Computed values

lutetium oxide, slab cut parallel to the (0001) plane, about 12 Å thick, with Se for the outermost O by DFT (PBE) (remark: doubtful) -> IP 5.90 eV
BiSb3Se6, two-dimensional crystal by HSE03 -> IP 5.73 eV
Al2GaP2N(100) (space group Imm2), 5.4 Å film by AM05 -> IP 4.91 eV
ZnMgSe2(11-20) (space group P3m1), 8.3 Å film by PBE+D3 -> IP 6.05 eV
GeSi5(010) (space group Imm2), 17.4 Å film, hydrogen-capped by DFT (PBE) -> IP 4.46 eV
K2SnTe3 (space group Cmce), (001) surface, 8.8 Å film by AM05 -> IP 5.13 eV
cubic CsO4Cl(001), 4.0 Å film by DFT-LDA -> IP 7.10 eV
MoWO6 (space group Pm), two-dimensional crystal, 2 layers by DFT-LDA (remark: doubtful) -> IP 9.07 eV
ilmenite-type MgGeO3 (space group R-3), (10-11) surface, 8.2 Å film by PBE0@PBE -> IP 7.63 eV
In2SeS (space group Cm), two-dimensional crystal, 2 layers by PBE+D3 (remark: doubtful) -> IP 5.61 eV
CsCl-type cesium iodide(110) (space group Pm-3m), 19.1 Å film by RPBE+D3(BJ) -> IP 4.88 eV; vs measured: CsI (Pm-3m): ionisation energy 6.45 eV (photoelectric threshold)
Al2Ga3Sb5(100) (space group I-4m2), 6.6 Å film by PBE+D3(BJ) -> IP 4.59 eV
wurtzite aluminum phosphide(10-10) (space group P6_3mc), 13.4 Å film by DFT (r2SCAN) -> IP 5.96 eV
bismuth tellurochloride (space group P6_3mc), two-dimensional crystal, 1 layer by RPBE+D3 (remark: doubtful) -> IP 6.78 eV
BN (space group Fmm2), sheet, 1 layer by DFT (PBE) -> IP 5.82 eV
Ga2AlIn3P3As3(10-10) (space group P31m), 18.5 Å film by DFT (PBEsol) -> IP 4.79 eV
Li3Cl2I(100) (space group I4/mmm), 9.7 Å film by LAK (remark: doubtful: the cell's symmetry or starting geometry may have kept it from a lower structure) -> IP 5.17 eV
arsenic triselenide, S atom occupying a Se lattice site (site 3 of 3) in a sheet, 1 in 18 by vdW-DF2 -> IP 5.37 eV
zinc oxide, slab cut parallel to the (10-10) plane, about 11 Å thick by HSE06@PBE -> IP 7.35 eV
Li2SnN2 (space group P-3m1), (10-11) surface, 7.6 Å film by DFT (PBEsol) -> IP 3.93 eV
β-indium monoselenide (space group P6_3/mmc), two-dimensional crystal, 3 layers by PBE+D3(BJ) -> IP 5.52 eV
SC16 gallium arsenide(001), 7.1 Å film by DFT-LDA -> IP 5.38 eV; vs measured: GaAs (F-43m): ionisation energy 5.58 eV ((001) face, c(4x4) reconstruction, work function plus Fermi level position 0.73 eV)
cesium tin(IV) iodide double perovskite(111), 20.9 Å film by LAK -> IP 5.98 eV; vs measured: Cs2SnI6 (Fm-3m): ionisation energy 5.92 eV (approximate value, X-ray photoelectron spectroscopy)
AlTlPAs(11-20) (space group P3m1), 4.1 Å film by DFT (PBEsol) -> IP 5.52 eV
ZrHfSe4, two-dimensional crystal by DFT (PBEsol) -> IP 5.49 eV
GaCsS2-mC16(001), 8.3 Å film by PBEsol+D3 -> IP 4.97 eV
beta-ZnP2 (space group P21/c), (001) surface, 11.2 Å film by DFT-LDA -> IP 5.35 eV
ZrNa4CO6(100) (space group C2), 14.0 Å film by DFT (PBEsol) -> IP 4.41 eV
AlGaN2(11-20) (space group R3m), 9.4 Å film by DFT (PBEsol) -> IP 5.74 eV
HfSSe, two-dimensional crystal by hybrid DFT (HSE06) (remark: doubtful) -> IP 6.37 eV
2H β-gallium selenide, two-dimensional crystal, 4 layers by hybrid DFT (HSE06) -> IP 5.66 eV; vs measured: GaSe (P-6m2): ionisation energy 5.4 eV (ultraviolet photoemission in ultrahigh vacuum)
Ga6SeS5 (space group Cm), two-dimensional crystal, 1 layer by PBE+D3(BJ) (remark: doubtful) -> IP 6.23 eV